Calculations on NaMgRhH6 (space group F-43m, cubic) with DFT (PBEsol) yield a volume of 8.6 Å³/atom.
Calculations on Ca2RhNiZn (space group Cm, monoclinic) with SOGGA11 yield a volume of 21.5 Å³/atom.
With r²SCAN+D3(BJ), we obtain for InSe (space group C2/m) a volume of 29.7 Å³/atom.
With DFT-LDA, we obtain for zinc-blende PbSe a volume of 37.1 Å³/atom. As measured, PbSe (Fm-3m) has a volume of 28.71 Å³/atom (diffraction).